| formula | space group | system | functional | remark | result | experiment |
|---|---|---|---|---|---|---|
| MgVGaO4 | Imma | - | v2-sregTM | - | density of states within about 0.4 eV of the Fermi level 0.270 states/eV per atom; spin polarisation near the Fermi level 98.85 %; largest spin moment on one atom 1.786 μB | - |
| rock-salt strontia | Fm-3m, #225 | Pb replacing Sr (Pb(Sr)), 1 in 16 | mBEEF | - | substitution energy 3.73 eV | - |
| Y3AuAl3Ge2 | P-62m | - | DFT-PBEsol | - | density of states within about 0.2 eV of the Fermi level 0.498 states/eV per atom; shear modulus (Hill average) 46.83 GPa; Young's modulus (Hill average) 119.9 GPa; elastic constant C11 128.9 GPa; elastic constant C12 72.61 GPa; elastic constant C13 60.41 GPa | - |
| A15 V3Ir | Pm-3n, #223 | Pb replacing Ir (Pb(Ir)), 25% Pb | WC | - | density of states within about 0.4 eV of the Fermi level 1.063 states/eV per atom | - |
| RbCrS2O8 | P-3, #147 | - | ωB97X | - | calculated widest gap near the Fermi level 10.46 eV; calculated gap between filled and empty levels 10.46 eV; largest spin moment on one atom 2.823 μB | - |
| Zr4CuC2N | R-3m, #166 | (11-20) facet, 8.2 Å film | hybrid DFT (HSE06) | - | density of states within about 0.2 eV of the Fermi level 0.311 states/eV per atom | - |
| Mg8PSe7 | Cm, #8 | far pair | DFT (r2SCAN) | - | net spin moment of the cell 2 μB; largest spin moment on one atom 0.492 μB; interaction energy of the pair (negative for attraction) -0.035 eV | - |
| Sc2Bi3SbTe9 | P1, #1 | neutral vacancy on the Te sublattice (V(Te)) (site 4 of 9), 30-atom cell, from the pure elements | HSE06+D3(BJ) | doubtful: it includes the strain energy of another functional's geometry | formation energy 2.08 eV | - |
| SrRhGa6 | P4/mmm | neutral Rh vacancy, 32-atom cell | DFT (LDA) | - | density of states within about 0.4 eV of the Fermi level 0.345 states/eV per atom | - |
| LaRh3Ga2 intermetallic | P6/mmm, #191 | neutral C in an interstitial position (C(i)), 36-atom cell | DFT (r2SCAN) | - | density of states within about 0.4 eV of the Fermi level 0.434 states/eV per atom | - |
| titanium oxide (Ti6O) | C2/m, #12 | B replacing O (B(O)), 1 in 4 | OFR2 | - | density of states within about 0.4 eV of the Fermi level 0.895 states/eV per atom | - |
| Sc5Pb3 intermetallic | P6_3/mcm, #193 | Sb replacing Pb (Sb(Pb)), 1 in 12 | DFT-PBEsol | - | density of states within about 0.4 eV of the Fermi level 0.792 states/eV per atom | - |
| Mg2SeTe | R-3m | (11-20) surface, 10.0 Å film | sX-LDA | - | calculated smallest direct gap 0.654 eV | - |
| ordered Sn0.5Si2Ge1.5C | Cm, #8 | neutral antisite C on the Si sublattice (C(Si)) (next to 1 C), 30-atom cell | GFN1-xTB (tight binding) | - | density of states within about 0.4 eV of the Fermi level 0.182 states/eV per atom | - |
| CaZnAsCl | R-3m, #166 | freestanding sheet, 2 layers | HSEsol | - | calculated smallest direct gap 1.717 eV; hole mass (harmonic mean over directions) 0.220 m_e | - |
| gold tin germanide (Au3Sn2Ge2) | C2/m, #12 | - | hybrid DFT (HSE06) | - | calculated band gap 0.00 eV | - |
| zirconium titanium niobium nitride (Zr2TiNbN4) | P4mm, #99 | O replacing N (O(N)) (next to 4 Nb, 1 Ti and 1 Zr), 1 in 16 | hybrid DFT (HSE06) | - | substitution energy -0.92 eV | - |
| WFeIr2 | I4/mmm | (100) surface, 7.7 Å film | mBEEF | - | net magnetic moment 0.61 μB/atom | - |
| AuCu3-type YTl3 | - | (111) facet, 8.1 Å film | sX-LDA | - | calculated band gap 0.00 eV | bulk YTl3 (L1_2, Pm-3m): band gap = 0 eV (a metal, no gap) |
| HfTaMn2 intermetallic | Fm-3m, #225 | - | PBEsol+DMFT | - | calculated band gap 0.00 eV | - |
| thallium copper hafnium selenide (TlCuHfSe3) | Cmcm, #63 | - | DFT (r2SCAN) | - | lattice constant a 3.849 Å; lattice constant b 14.70 Å; lattice constant c 10.14 Å | a = 3.831, b = 14.409, c = 10.124 Å (single crystal, single-crystal X-ray diffraction, on the paper's own axes) |
| Y2RhAl4Ge2 | I4/mmm | (100) surface, 6.2 Å film | DFT-PBEsol | - | density of states within about 0.2 eV of the Fermi level 0.491 states/eV per atom | - |
| Ag3In intermetallic | I4/mmm, #139 | Ga replacing In (Ga(In)), 20% Ga | DFT (r2SCAN) | doubtful: the k-mesh, or the interpolation on it, may be too coarse | density of states within about 0.4 eV of the Fermi level 0.275 states/eV per atom | - |
| La8PtAu2 | - | (110) film, about 10 Å thick (on the ordered crystal's own axes) | hybrid DFT (HSE06) | - | calculated band gap 0.00 eV | - |